First-principles data

CoAlGe [Pnma]; DFT (r2SCAN); lattice constant a 7.738 Å; unit-cell parameter b 3.937 Å; c 5.587 Å; density ρ 6.186 g/cm3; avg. NN distance rNN 2.369 Å
Pb7SnS6Se2 [C2/m], -1.5% biaxial strain in the (100) plane; DFT (r2SCAN); theoretical band gap 0.3 eV
Zr₄Se₃S [C2]; optB88-vdW; theoretical band gap 0.0 eV
V₂MoO₈ [Cmm2], +1% biaxial strain in the (010) plane; DFT (r2SCAN); longest center-to-vertex distance in the V coordination polyhedron 1.989 Å; out-of-plane strain normal to (010) -0.552 %
C₂H₆Se₆ [P2₁/c]; HSE06+D3(BJ); theoretical band gap 1.0 eV
Sc₄CoZnAlGa [R3m]; DFT-PBEsol; magnetic moment per atom 0.1 μB per atom
InGe2Te3 [Immm], +1.5% biaxial strain in the (001) plane; hybrid DFT (HSE06); theoretical band gap 0.0 eV
Ge (germanium) [C2/m]; DFT-PBEsol (remark: without LO-TO splitting); highest Γ-point phonon frequency 304 cm-1; vs lab value: Ge (diamond, Fd-3m): highest zone-centre phonon = 300.7 cm⁻¹ (single crystal, 298 K, Raman scattering)
RbMnCl₃ (rubidium trichloromanganate) [P4/mbm], spins parallel; N12; highest spin magnetic moment among all atomic sites 4.417 μ_B; vs lab value: RbMnCl3 (phase not stated): ordered moment = 3.9 μB (for Mn, 4.2 K, from (100)+(003)+(101) magnetic lines, neutron diffraction)
Fe₂Co₂Ni [R3m]; SevenNet-l3i5 (machine-learned potential); polycrystalline shear modulus in the Voigt-Reuss-Hill approximation 82.80 GPa; Hill-averaged Young's modulus 210.5 GPa; c11 345.4 GPa; c12 114.2 GPa; c13 28.00 GPa; c33 354.6 GPa
Zr₃Ni₄Ge₂Si₂ [Immm], +1% biaxial strain in the (010) plane; HISS; volume 14 Å^3/atom
WSnSSe3 [Cm]; rev-vdW-DF2; density of states N(E) averaged over approximately EF ± 0.2 eV 0.313 states/eV per atom
rock salt indium mononitride [Fm3̄m], at 1 GPa; vdW-DF-C09; volume 13 Å^3/atom; vs lab value: InN (P63mc) at ambient pressure: volume = 15.39 Å³/atom (diffraction)
CuV3O8 [C2/m], +0.5% biaxial strain in the (010) plane; r²SCAN+D3(BJ); density of states N(E) averaged over approximately EF ± 0.4 eV 0.230 states/eV per atom; spin polarisation of the electronic states near the Fermi level 16.29 %; highest spin magnetic moment among all atomic sites 0.791 μ_B
InGa₅AsSb₅ [P3m1]; PET-MAD-S 1.6 (machine-learned potential); volume 29 Å^3/atom
Ga₃AlN₂As₂ [Pm], -2% biaxial strain in the (001) plane; DFT (r2SCAN); longest center-to-vertex distance in the As coordination polyhedron 2.450 Å; out-of-plane strain normal to (001) 1.182 %
CrB [Cmcm], +3% shear strain between [001] and [010]; PET-OMAD-S (machine-learned potential); E_strained − E_unstrained 4.635 meV/atom; stress in shear 6.059 GPa
YAl₃B₂N₆ [P3m1], at 10 GPa; HSE06@PBE; theoretical minimum direct band gap 3.364 eV
SnGe₃Si₆ [I4̄m2]; DFT (r2SCAN); volume 22 Å^3/atom
KHgBr₃ [Pm3̄m]; PET-MAD-S 1.6 (machine-learned potential) (remark: without LO-TO splitting); highest Γ-point phonon frequency 159 cm-1
NaCrSe₂ [P3̄m1], at 1.5 GPa; PBEsol+DMFT; largest persistent d-electron local moment in the paramagnet 3.179 μ_B; largest equal-time local magnetic moment of any d shell 3.380 μ_B
MnC₁₈N₅H₁₆O₄ [P1̄], +1.5% uniaxial strain along [001]; r²SCAN+rVV10; volume 9 Å^3/atom; vs lab value: unstrained MnC18N5H16O4 (P-1): volume = 9.96 Å³/atom (296 K, diffraction)
ScU₃Cu₈Si₈ [I4mm], +4.5% biaxial strain in the (001) plane; BEEF-vdW; density of states N(E) averaged over approximately EF ± 0.4 eV 0.928 states/eV per atom; spin polarisation of the electronic states near the Fermi level 60.63 %; highest spin magnetic moment among all atomic sites 2.166 μ_B
Pd₃ZnO₆ [Cmmm], -1% uniaxial strain along [010]; hybrid DFT (HSE06); theoretical band gap 1.2 eV